DFT results

Cd4SeTe3 (No. 6) | DFT-PBEsol | computed smallest direct gap 0.420 eV
ZrSi3O8 (No. 42) | rSCAN | computed smallest direct gap 5.425 eV
Hf2ZrSiO8 (No. 8), at 2.5 GPa | DFT-PBE | computed smallest direct gap 3.628 eV
Al2PAs (No. 160), +3.6% biaxial strain in the (0001) plane, other dimensions held | DFT-PBEsol | computed smallest direct gap 1.595 eV
HfZrO4 (No. 166), at 3 GPa | HSE06@PBE | computed smallest direct gap 5.591 eV
Pb2ZrTiO6 (No. 25), +2% uniaxial strain along [001] | DFT-PBE | computed smallest direct gap 2.394 eV
PbO, 2D sheet, +3% uniaxial strain in its plane, at right angles to a shortest lattice vector | DFT-PBEsol | computed smallest direct gap 2.678 eV
Hf8O13 (R-3), +1.6% biaxial strain in the (10-10) plane | PBE0@PBE | computed smallest direct gap 2.046 eV
InGa2Al3N6 (No. 8) | HSE06+D3(BJ)-ATM | computed smallest direct gap 3.244 eV
LaSO (No. 64), -2.25% biaxial strain in the (001) plane, other dimensions held | HSE06@PBE | computed smallest direct gap 3.181 eV
orthorhombic GeS, -1.5% biaxial strain in the (100) plane | DFT (LDA) | computed smallest direct gap 0.807 eV; vs measured: unstrained GeS (Pnma): smallest direct gap 1.6 eV (single crystal, room-temperature absorption)
bixbyite Lu2O3 | DFT-PBE | computed smallest direct gap 3.524 eV; vs measured: band gap 5.5 eV
In3Al2GaSe6, 2D sheet | PBE0@PBE | computed smallest direct gap 3.337 eV
Zr2GeSiO8 (I-4), +3% biaxial strain in the (110) plane | GW (G₀W₀@PBE) | computed smallest direct gap 5.723 eV
AgTaO3 (No. 221), +3% biaxial strain in the (001) plane | HSEsol | computed smallest direct gap 3.343 eV
InGaO3 (No. 148) | DFT-PBEsol | computed smallest direct gap 1.851 eV; vs measured: InGaO3 (β-Ga2O3 type, C2/m): band gap 3.3 eV (approximate)
HgBe4Te5 (I-4) | DFT-PBEsol | computed smallest direct gap 2.246 eV
LaSbIn2O6 (P-3m1) | PBE0@PBE | computed smallest direct gap 4.234 eV
PbGeO2 (Cm) | GLLB-SC | computed smallest direct gap 2.878 eV
LaNbSe4 (No. 88), -1% biaxial strain in the (001) plane | DFT-PBE | computed smallest direct gap 0.787 eV
Li4TeO5 (No. 2), -1.5% biaxial strain in the (010) plane | PW91 | computed smallest direct gap 3.123 eV
Ge3Si3N8 (No. 174) | rev-vdW-DF2 | computed smallest direct gap 3.102 eV
Pd3Nb2S8 (No. 55), on the lattice of Pd3Nb2Se8 | r2SCANh (remark: doubtful: a control may not isolate what it is meant to, or may not be quite as described) | computed smallest direct gap 1.714 eV
Si3Ge2Sn (No. 44) | DFT (LDA) (remark: doubtful: the gap is so narrow that the bands may be crossed or inverted) | computed smallest direct gap 0.081 eV